W₅GeSi₉ (Fmm2), (001) plane strained biaxially by -3%, remaining dimensions unchanged / MACE-MPA-0 (machine-learned potential) / E_strained − E_unstrained 59.07 meV atom⁻¹ / mean in-plane stress σ∥ (positive = tensile) -24.46 GPa
CdNi₂O₄ (cadmium nickel oxide) (Fd3̄m) / DFT-PBEsol / cell length a 8.450 Å / D_calc 6.468 g/cm^3 / mean nearest-neighbour (NN) spacing 1.977 Å / closest interatomic contact involving nickel 1.950 Å
GaAl₂As₃ (gallium aluminum arsenide) (I4̄m2) / HSE06@PBE / computed minimum direct band gap 1.806 eV
HfZr₃Mo₂N₆ (hafnium zirconium molybdenum nitride) (P3̄m1), biaxially strained by +1% in the (112̄0) plane / DFT (LDA) / computed bandgap 0.00 eV
RbBi₂ intermetallic (Fd3̄m), (001) plane strained biaxially by +2%, remaining dimensions unchanged / revPBE / E_strained − E_unstrained 5.562 meV atom⁻¹ / mean in-plane stress σ∥ (positive = tensile) 1.062 GPa
LaMn₂Si₂ (lanthanum manganese silicide) (I4/mmm) / DFT-PBE / computed bandgap 0.00 eV
kesterite-type copper zinc tin sulphide, ε_[001] = -2.25%, uniaxial / SevenNet-0 (machine-learned potential) / atomic volume 20.3 Å³/atom; vs experimental value: unstrained Cu2ZnSnS4 (I-4): volume = 20.02 Å³/atom (293 K, diffraction)
Hf2ZrMoN4 (P4mm), at 2 GPa / DFT-r2SCAN / density of states within about 0.2 eV of the Fermi energy 0.409 states/eV per atom
FeB₄O₇ (Cmcm) / PBE+U / E_f -2.60 eV atom⁻¹
BaSc₂Zr intermetallic (P6̄m2) / PET-OMat-S (machine-learned potential) / atomic volume 29.3 Å³/atom
AlB₅P₆ (P6̄2m) / PBE+D3(BJ) (remark: doubtful) / effective mass of electrons 0.28 m₀
Zr₂Nb₃C₂N₃ (I4mm) / DFT-PBE / atomic volume 11.6 Å³/atom